r²SCAN+D4 gives Ga3Al3P4N2 (space group P3m1) a volume of 16.7 Å³ per atom. HSE06+D3 gives C3H3BrN2S3 (space group P21/m) a mean distance from the S site to its first shell of neighbours of 1.695 Å. SevenNet-l3i5 (machine-learned potential) predicts that VCr2MgB4 (space group Pmmm) (remark: without LO-TO splitting) has a top optical phonon of 912 cm⁻¹. GGA-PBEsol predicts that Pd7GeSi6 (space group P4/mmm) has a density of 8.264 g/cm³, a mean distance to the nearest neighbour of 2.594 Å, a lattice constant a of 3.001 Å, a lattice constant c of 22.01 Å and a mean distance from the Pd site to its first shell of neighbours of 2.696 Å. r²SCAN gives Pt4Ni3 (space group R3) (in the ferromagnetic phase) a volume of 13.6 Å³ per atom. GGA-PBEsol predicts that TlRuCrO6 (space group P-31c) (remark: doubtful: the cell isn't fully relaxed) has a net moment of 0.11 μB per atom. r²SCAN gives PbCd2Se3 (space group P21/m) (remark: doubtful: it includes the strain energy of another functional's geometry) an energy of formation of -0.58 eV per atom. PET-OMat-S (machine-learned potential) predicts that LiTiIrSn (space group F-43m) has a bulk modulus of 142 GPa. HSE gives K2MgBr2Cl2 (space group I4/mmm) a density of 2.681 g/cm³, a mean distance to the nearest neighbour of 2.786 Å, a lattice constant a of 4.980 Å, a lattice constant c of 16.64 Å and a mean distance from the K site to its 9 nearest neighbours of 3.452 Å. Stillinger-Weber (force field) gives CdZn5S6 (space group R3) (+4.5% strain along [11-20], no Poisson relaxation) an energy relative to the unstrained cell of 14.73 meV/atom and a uniaxial stress, positive in tension of 5.170 GPa. r²SCAN gives LaCoRhPt3 (space group Imma) (remark: not the ground state) a volume of 17.9 Å³ per atom. r²SCAN gives SnGe5SeTe5 (space group Cm) (+1.5% uniaxial strain along [001]) a longest distance from Sn to its first shell of neighbours of 3.392 Å and a mean transverse strain of -0.551 %. PBEsol+DMFT predicts that CrGe2 (space group P6222) (constrained to the CrSi2 lattice) has a largest lasting moment of a d shell in the paramagnet of 0.000 μB and a largest instantaneous moment of a d shell of 1.835 μB. r²SCAN-L gives ZrScGa4 (space group P6/mmm) a density of states within about 0.2 eV of the Fermi level of 0.292 states/eV per atom. PBEsol+D3 gives CF5NS2 (space group P-1) a volume of 13.0 Å³ per atom. In experiments on it, the volume is 15.72 Å³/atom (diffraction). LAK predicts that ordered SrNi2Mg1.5Zn1.5 (space group P2/m) has a density of states within about 0.4 eV of the Fermi level of 0.503 states/eV per atom. PET-MAD-S 1.6 (machine-learned potential) gives NaFeAlH6 (space group P312) (-1.5% biaxial strain in the (0001) plane) a volume of 8.7 Å³ per atom. SevenNet-0 (machine-learned potential) predicts that RuIn3 (space group P42/mnm) has an energy of formation of -0.17 eV per atom. r²SCAN gives IrNi3Ge2Si2 (space group Pm) (+1.2% uniaxial strain along [001]) a density of states within about 0.2 eV of the Fermi level of 0.269 states/eV per atom, an energy relative to the unstrained cell of 1.026 meV/atom and a uniaxial stress, positive in tension of 2.020 GPa. DFT-LDA predicts that YPt2Sn (space group P63/mmc) has a density of states within about 0.2 eV of the Fermi level of 0.448 states/eV per atom. r²SCAN+rVV10 gives Lu8Fe2InGa5 (space group I4/mmm) a density of states within about 0.4 eV of the Fermi level of 0.393 states/eV per atom. r²SCAN predicts that ordered Sr0.5Ca0.5CrO4 (space group I-4m2) has a bulk modulus of 72 GPa. HSE gives Ag4TeO4S (space group P213) (at a pressure of 5 GPa) a calculated band gap of 2.08 eV. r²SCAN+D3(BJ) predicts that Nb2SnSSe5 (space group P3m1) has a calculated band gap of 0.00 eV.